Calculations on Si3C2Ge (C2, No. 5) with PBE yield a heat of formation of 0.24 eV/atom. With PBE, we obtain for the (111) surface of cuprite (Cu2O) (5.0 Å film) an ionization energy of 5.24 eV. When it is measured, the ionisation energy is 5.62 eV (cuprite, simple cubic, (111) face, 300 K, photoemission with 6 eV laser light). With PET-OMAD-S+D3(BJ) (machine-learned potential), we obtain for a Te_{Se}⁰ center (site 1 of 2) in Zn4Se2STe (Pm, No. 6) (32-atom cell, from the pure elements) a formation energy E_f of 0.64 eV. With PBE, we obtain for the (110) surface of thortveitite-type In2Ge2O7 (C2/m) (5.3 Å film) an average nearest-neighbor distance ⟨dNN⟩ of 1.844 Å, a separation of the film's two opposite outermost atomic planes of 4.479 Å and a shortest interatomic distance d_min of 1.768 Å. With PBEsol, we obtain for a Si_{Al} center in MgAl2 (I41/amd, No. 141) (under +1.5% of biaxial strain in the (001) plane, 1 in 16) an energy of substitution of 0.03 eV. With LDA, we obtain for Ru2Co3AgAl6 (P-3m1) a density of states N(E) averaged over approximately EF ± 0.4 eV of 0.520 states/eV per atom and a largest on-site spin moment of 0.000 μ_B. With PBEsol, we obtain for a neutral Cd vacancy (site 3 of 4) in Cd4Zn2SSe5 (P3m1) (36-atom cell) (remark: doubtful: the moment doesn't fit the electron count, so bands are partly filled on this k-mesh) a calculated largest Eg near the Fermi energy of 0.582 eV and a calculated energy gap between occupied and unoccupied states of 0.000 eV. Calculations on an I_{i}⁰ center in La2Al2I (P63/mmc, No. 194) (40-atom cell) with r2SCAN yield a largest atomic shift in the host crystal of 2.458 Å. With PBE, we obtain for a neutral Cu interstitial in La3CuGeSe7 (P63) (24-atom cell, from the pure elements) a formation energy E_f of 1.36 eV. Calculations on ScBN2 (Pmc21, No. 26) with MACE-MPA-0 (machine-learned potential) yield an atomic volume of 9.9 Å^3/atom. With PBE, we obtain for a V_{Ge}⁰ center (site 2 of 5) in Ge5STe4 (Cm, No. 8) (30-atom cell, from the pure elements) a formation energy E_f of 0.43 eV. Calculations on the NbPSe (100) surface (Immm, No. 71) (5.1 Å film) with PBEsol yield a density of states N(E) averaged over approximately EF ± 0.2 eV of 0.683 states/eV per atom.